Computed values

| crystal | system | functional | computed bandgap energy [eV] | lab value |
|---|---|---|---|---|
| cubic inverse perovskite Ca$_3$GeO | under uniaxial strain of +1.5% in the [001] direction, other dimensions fixed | HSE06 | 0.44 | Ca3GeO (Imma): optical gap 0.8 eV (from a Tauc plot for a direct gap, at room temperature, by diffuse reflectance, on a pressed powder) |